| crystal | symmetry | system | functional | remark | result | expt. |
|---|---|---|---|---|---|---|
| CaMn2O4 marokite | - | - | PBE0 | - | calculated minimum vertical gap between the valence and conduction bands 4.67 eV | - |
| CaI2 | P-3m1, #164 | structure relaxed with r2SCAN+rVV10 | G0W0 from r2SCAN, plus r2SCAN's shift by spin-orbit coupling | - | calculated minimum vertical gap between the valence and conduction bands 6.39 eV | - |
| orthorhombic LaInO3 | - | - | revPBE+D3 | - | volume per atom 14.2 Å³ per atom | volume 13.97 Å³/atom (295 K, diffraction) |
| Co3O4 | Fd-3m | - | r2SCAN+rVV10 | - | calculated minimum vertical gap between the valence and conduction bands 1.30 eV | - |
| CuCd(SeO3)2 | P21/c, #14 | - | RPBE | it relaxed far from the starting structure | lattice parameter a 7.399 Å; b-axis length 12.808 Å; c-axis length 7.640 Å; β 96.12 deg | - |
| YAu2 | I4/mmm | - | BEEF-vdW | - | volume per atom 21.8 Å³ per atom | - |
| rock-salt SrTe | Fm-3m | on the r2SCAN+rVV10 structure | B3LYP | - | calculated band gap 2.98 eV | smallest direct gap 3.6 eV (optical spectroscopy) |
| AgAlTe2 | I-42d, #122 | - | r²SCAN | - | lattice parameter a 6.378 Å; c-axis length 12.084 Å | a = 6.309, c = 11.85 Å (chalcopyrite, 298 K) |